Simulation summary

r²SCAN predicts that NaOH (Pmn21) has a density of 1.91 g/cm³. Experiment gives NaOH (Cmcm) a density of 2.03 g/cm³. r²SCAN predicts that GaY3S6 (Cmc21) has a density of 3.83 g/cm³, an energy above the lowest-energy combination of other phases of -8 meV per atom and a cohesive energy (E_coh) of 5.31 eV per atom. r²SCAN gives Sr2B2O5 (C2/c) a ΔEf of -2.82 eV per atom. r2SCAN+rVV10 predicts that RaNaF3 (P4/mbm) has a magnetization M of 0.00 Bohr magnetons per atom. r2SCAN, of the electrons alone, at long wavelengths predicts that matlockite-type BiOBr has a n of 2.387 and an optical anisotropy Δn of 0.427. In the lab, BiOBr (layered BiOBr, P4/nmm) shows a refractive index of 2.2 (nanostructure, at 1550 nm, in the basal plane, spectral ellipsometry). r2SCAN, of the electrons alone, at long wavelengths predicts that ScLiS2 (R-3m) has a n of 2.480 and an optical anisotropy Δn of 0.339. PBE predicts that VTc4FeGe2 (P4/mmm) has a largest atom-resolved magnetic moment of 2.30 Bohr magnetons, a volume magnetization μ0M of 0.00 T, an absolute DOS spin polarization at EF of 0.0 % and an energy advantage of parallel spin alignment over the best alternative arrangement of -4 meV per magnetic atom. HSE06 gives MnBr3 (P31) a theoretical Eg^dir of 1.02 eV. r²SCAN predicts that Pt2LuSi (Pnma) has a ΔEf of -1.24 eV per atom. r²SCAN gives BSeBr (Pnma) a ΔEf of -0.33 eV per atom. r²SCAN predicts that Zr3Sn (Pm-3m) has a ρph(300 K) along the best-conducting direction (r2SCAN) of 60.44 uOhm cm, a maximum-to-minimum directional resistivity ratio from the r²SCAN functional of 1, a ρph(77 K) from Ziman's formula with r2SCAN of 12.10 uOhm cm, a temperature coefficient of the phonon-limited resistivity at 300 K in r2SCAN of 0.35 % per K, a τ_Drude (300 K, r2SCAN) of 4.8 fs and a r2SCAN plasma frequency of 4.10 eV. r2SCAN+rVV10 predicts that Ti2PbCaO6 (Pmn21) has a density of 6.25 g/cm³, an energy above the lowest-energy combination of other phases of 29 meV per atom and a cohesive energy (E_coh) of 6.25 eV per atom. r²SCAN predicts that BSeS (Aea2) has an εs of 9.5. r2SCAN+rVV10 predicts that SrSbH (P4/nmm) has a density of 4.59 g/cm³, an energy above the lowest-energy combination of other phases of 97 meV per atom, a cohesive energy (E_coh) of 3.04 eV per atom and a Fermi-level density of states of 0.18 per eV per atom. r2SCAN+rVV10 predicts that Li6Cs2SeS3 (Cm) has a V/N of 22.2 Å³ per atom. PBE gives Sn2Tl2Se3 (R-3m) a magnetization M of 0.00 Bohr magnetons per atom.